Calculated properties

## Ge11Sn in P3m1
MACE-MPA-0 (machine-learned potential) results
remark: without LO-TO splitting
top optical phonon: 268 cm-1

## trigonal ordered In0.5Ga0.5P in P3m1, No. 156, on the lattice of InGaAs2
MACE-MPA-0 (machine-learned potential) results
remark: without LO-TO splitting
top optical phonon: 294 cm-1
measured: unstrained In0.5Ga0.5P (alloy, F-43m): highest zone-centre phonon = 372 cm⁻¹ (infrared transmission)

## orthorhombic WRe in Cmmm, No. 65
PBE results
remark: without LO-TO splitting
top optical phonon: 199 cm-1

## rhombohedral antimony tritelluride in R-3m, No. 166, -3% biaxial strain in the (0001) plane
PBE+D3(BJ) results
remark: without LO-TO splitting
top optical phonon: 176 cm-1
measured: unstrained Sb2Te3 (rhombohedral, R-3m): highest zone-centre phonon = 165 cm⁻¹ (Raman spectroscopy)

## tetragonal HfPd2 in I4/mmm, No. 139
r²SCAN results
remark: without LO-TO splitting
top optical phonon: 192 cm-1

## cubic Ti4C3N in Pm-3m, No. 221, +3% uniaxial strain along [001]
PBEsol results
remark: without LO-TO splitting
top optical phonon: 618 cm-1

## trigonal Cd2HgS2Se in P3m1, No. 156
Stillinger-Weber (force field) results
remark: without LO-TO splitting
top optical phonon: 369 cm-1

## SrTiO3 in P4mm
PBEsol results
remark: without LO-TO splitting
top optical phonon: 544 cm-1
measured: SrTiO3 (cubic perovskite, Pm-3m): highest zone-centre phonon = 546 cm⁻¹ (earlier experimental reports)

## CoNiTe2 in P-3m1
r²SCAN results
remark: without LO-TO splitting
top optical phonon: 204 cm-1

## tetragonal Sr2ScTaO6 in P4/mmm, No. 123
MACE-MPA-0 (machine-learned potential) results
remark: without LO-TO splitting
top optical phonon: 786 cm-1

## rhombohedral ordered Mg0.2Zn0.8S in R3m, No. 160
r²SCAN results
remark: without LO-TO splitting
top optical phonon: 400 cm-1

## monoclinic ordered In0.25Ga0.75N in Pm, No. 6, +2% uniaxial strain along [010]
PBE results
remark: without LO-TO splitting
top optical phonon: 651 cm-1